Calculated properties

Formula	Space group	experimental value	Theory	Average volume per atom [Å³/atom]
D0a NbNi3	-	volume 12.44 Å³/atom (diffraction)	MACE-MPA-0 (a learned potential that was trained on PBE), at its own relaxed structure and not DFT's	12
diamond-cubic Ge	Fd-3m	volume 22.64 Å³/atom (298 K, diffraction)	DFT-LDA	22
δ′-LiAl3	Pm-3m	-	HSEsol	16
hcp Mg	P6_3/mmc	volume 23.79 Å³/atom (diffraction)	PBEsol, at 300 K with vibrations, on the crystal relaxed again in that	23
zinc-blende BeS	F-43m	-	rev-vdW-DF2	14
U3Si	I4/mcm	volume 19.77 Å³/atom (diffraction)	optB86b-vdW	19
cristobalite-type BPO4	-	volume 10.38 Å³/atom (diffraction)	r2SCAN meta-GGA	11
ZnWO4	P2/c	volume 11.03 Å³/atom (diffraction)	vdW-DF2	12
hexagonal La2O2S	-	volume 19.70 Å³/atom (diffraction)	LAK	20
orthorhombic CuGeO3	Pmma	volume 11.98 Å³/atom (diffraction)	HSEsol	12
columbite NiNb2O6	-	volume 11.09 Å³/atom (diffraction)	revTPSS	11
antifluorite Na2S	-	volume 23.39 Å³/atom (diffraction)	LAK	23
Pb7O4(BO3)Br3	C2/c	volume 21.17 Å³/atom (293 K, diffraction)	GGA-PBEsol	21
La5Si3	I4/mcm	volume 28.05 Å³/atom (diffraction)	r2SCAN meta-GGA	28
Mn3O4	I41/amd	volume 11.21 Å³/atom (diffraction)	r2SCAN meta-GGA	11
MoBr3	Pmmn	volume 28.70 Å³/atom (298 K, diffraction)	r2SCAN+D4	30